Computed values

[PBEsol] Ti5In4Ga in P4/mmm: calculated band gap = 0.00 eV
[vdW-DF2] ZnVF5 in C2/c: calculated widest gap near the Fermi level = 3.223 eV, calculated gap between filled and empty levels = 0.375 eV
[r2SCAN+SOC] Zr3TiRh4 in P4/mmm, sodium on the zirconium site (12-fold site), 1 of 12 replaced: density of states within about 0.4 eV of the Fermi level = 0.875 states/eV per atom
[r²SCAN] HgZn5S3Se3 in Pm: lattice constant a = 6.895 Å, lattice constant b = 3.961 Å, lattice constant c = 9.707 Å
[r²SCAN] (100) CaBe2Ge2-type ThCo2P2 surface, 6.0 Å slab (remark: doubtful: it includes the strain energy of another functional's geometry): surface energy = 1.65 J/m²
[r2SCAN+rVV10] triclinic CaGe2O5, rhenium on the calcium site, 1 of 4 replaced: calculated widest gap near the Fermi level = 1.811 eV, calculated gap between filled and empty levels = 0.000 eV
[r2SCAN+SOC] Pd2Sn in P-62m, (10-10) surface, 12.8 Å film (remark: doubtful: it includes the strain energy of another functional's geometry): surface energy = 1.34 J/m²
[MACE-MPA-0 (machine-learned potential)] (10-10) EuCdSn surface in P63mc, 16.9 Å slab: surface energy = 0.83 J/m²
[PBEsol] (11-20) 4H hexagonal Ag surface, 5.7 Å slab: work function = 4.26 eV [experiment: Ag (phase not stated): work function 4.3 eV (in vacuum)]
[PBEsol] TiIr2RhAl4 in R-3m (remark: not the ground state): elastic constant C13 = 115.1 GPa, elastic constant C33 = 349.1 GPa, elastic constant C44 = 69.43 GPa, largest spin moment on one atom = 0.871 μB, Poisson's ratio (Hill average) = 0.341, longitudinal speed of sound in a polycrystal = 5.467 km/s
[PBEsol] TiSnSSe3, neutral tin on the selenium site (site 4 of 6) in a sheet, 36-atom supercell: density of states within about 0.4 eV of the Fermi level = 0.331 states/eV per atom
[HSE06] (100) TiV3 surface in P4/nmm, 6.0 Å slab: density of states within about 0.2 eV of the Fermi level = 0.744 states/eV per atom
[HSE06] SrGa2O4 in Fd-3m: calculated band gap = 3.80 eV [experiment: SrGa2O4 (phase not stated): optical gap 4.7 eV (optical absorption)]
[HSE06] H2CuSeO5 in P-1, neutral vacancy on the oxygen sublattice (site 5 of 5), 36-atom supercell: calculated gap between filled and empty levels = 2.969 eV, net spin moment of the cell = 4 μB, largest spin moment on one atom = 0.810 μB
[HISS] (110) vacancy-ordered double perovskite Rb2PdBr6 surface in Fm-3m, 14.6 Å slab: ionization potential = 7.67 eV
[r²SCAN] ScInCrWO8 in P3m1 (remark: doubtful): hole mass (harmonic mean over directions) = 1.883 m_e
[HSE06] SrBiO2Cl in P21/m: calculated band gap = 4.73 eV [experiment: SrBiO2Cl (Cmcm): band gap 3.5 eV (powder)]
[WC] TiTaCu in P4/nmm: density of states within about 0.2 eV of the Fermi level = 0.948 states/eV per atom
[HSE06] BaMg2AgGa in I4mm, neutral silver on the gallium site, 25-atom cell, chemical potentials of the pure elements (remark: doubtful: it includes the strain energy of another functional's geometry): formation energy = 0.45 eV
[r²SCAN] (11-20) CoPt2Pd surface in R-3m, 8.1 Å slab: net magnetic moment = 0.85 μB per atom
[HSE06] L12 VRh3, antimony on the vanadium site, 1 of 8 replaced: density of states within about 0.4 eV of the Fermi level = 0.413 states/eV per atom
[LAK] (110) KNa2P surface in Fm-3m, 5.1 Å slab: calculated band gap = 0.36 eV
[HSE06] (100) Cu2SiS3 surface in Imm2, 10.9 Å slab: calculated band gap = 1.75 eV [experiment: bulk Cu2SiS3 (Cc): band gap 2.56 eV (powder)]
[HSEsol] Rb2NaIrCl6 in P-3m1, (11-20) surface, 10.5 Å film: electron affinity = 3.06 eV